First-principles data

compound; symmetry; case; method; remark; result; expt.
WO2(TeO3); C2; -; an optimally tuned hybrid (PBE-based); -; "tuned share of exact exchange at short range 21.2 %; spread of the Wannier function that it's tuned on 1.07 Å²"; -
SiO2; I41/amd; start: r²SCAN; GW (G0W0 from r2SCAN); -; calculated band gap 9.9 eV; SiO2 (hexagonal, P3121): band gap = 8.9 eV (direct)
defect chalcopyrite CdAl2Te4; I-4; -; HSE06; -; calculated least direct gap 2.52 eV; -
NaH2BCO5; P-1; -; DD-r2SCANH; -; calculated band gap 10.3 eV; -
NaCu3O4; Pm-3n; -; GGA-PBE; -; "density 5.60 g/cm³; energy above competing phases 26 meV/atom; cohesive energy 3.77 eV/atom; states at Fermi level 0.46 per eV per atom"; -
Lu2U4O13; C2/m; -; r²SCAN; -; "largest atomic moment 0.88 μB; magnetisation 0.00 T; lead of parallel spins over the best other order -5 meV per magnetic atom"; -
KLaMg7As6; R3; -; HSE06; -; calculated least direct gap 2.01 eV; -
CsCl-type rubidium bromide; Pm-3m; -; HSEsol; -; formation energy -1.9 eV per atom; RbBr (cubic, Fm-3m): formation enthalpy = -394.6 kJ/mol (298 K)
MnGeTe2; Pmn2_1; -; r2SCAN+rVV10; -; "density 5.54 g/cm³; energy above competing phases 29 meV/atom; cohesive energy 3.42 eV/atom"; -
B-type scandium(III) oxide; -; -; r²SCAN; -; volume 11 Å³ per atom; Sc2O3 (Ia-3): volume = 11.92 Å³/atom (diffraction)
MoCoB; Pnma; compare: mixture; GGA-PBEsol; -; "volume in PBEsol 9.96 Å³ per atom; formation energy in PBEsol -0.513 eV per atom"; volume = 10.26 Å³/atom (diffraction)
A15 V3Sn; Pm-3n; no spin; r²SCAN; -; formation energy -0.1 eV per atom; V3Sn (cubic, Pm-3n): formation enthalpy = -66.9 kJ/mol (298 K)
LiErSe2; R-3m; -; r2SCAN+rVV10; -; formation energy -2.0 eV per atom; -
Na2Eu2Ti3O10; I4/mmm; -; r²SCAN; -; "density 5.26 g/cm³; cohesive energy 5.94 eV/atom; states at Fermi level 0.36 per eV per atom"; -
WC-type MoN; P-6m2; -; r²SCAN; -; "shear modulus 180.1 GPa; Young's modulus 465 GPa"; MoN (P63mc): shear modulus = 190 GPa (ultrasonic sound velocities)
KBaVO4; P-3m1; -; r²SCAN; -; formation energy -2.8 eV per atom; -
NaEuS2; R-3m; -; the Hubbard-I limit (on PBEsol, with multiplets scaled to measurement); -; "charge-transfer energy from the filled bands to the 4f shell 1.53 eV; valence of the lanthanide in the Hubbard-I limit 3"; -
LiMn2AgAs2; P4_222; -; r²SCAN; -; "largest atomic moment 4.15 μB; magnetisation 0.00 T; lead of parallel spins over the best other order -336 meV per magnetic atom"; -
Ga4B9N9S4; P3m1; -; HSE06; -; calculated least direct gap 2.65 eV; -
Mn3Fe5Co8; P4/mmm; -; r²SCAN; -; "largest atomic moment 3.33 μB; magnetisation 2.35 T; size of the spin polarisation at Fermi level 44 %; lead of parallel spins over the best other order 67 meV per magnetic atom"; -
cubic perovskite lanthanum manganite; -; -; r²SCAN; -; "density 6.78 g/cm³; energy above competing phases 43 meV/atom; cohesive energy 6.10 eV/atom; states at Fermi level 0.10 per eV per atom"; "LaMnO3 (Pnma): density = 6.84 g/cm³; LaMnO3 (perovskite, Pnma): cohesive energy = 6.084 eV per atom"
Cs5Co2Fe2O9; P1; -; r2SCAN+rVV10; the magnetic order is undecided; net magnetic moment 0.1 μB per atom; -
CaPb2OsO6; P2_1/c; -; r2SCAN+rVV10; -; "largest atomic moment 0.96 μB; magnetisation 0.17 T; size of the spin polarisation at Fermi level 100 %; lead of parallel spins over the best other order 33.8 meV per magnetic atom"; -
LiGe2; F-43m; -; r²SCAN; -; "density 4.28 g/cm³; energy above competing phases 247 meV/atom; cohesive energy 3.07 eV/atom; states at Fermi level 0.77 per eV per atom"; -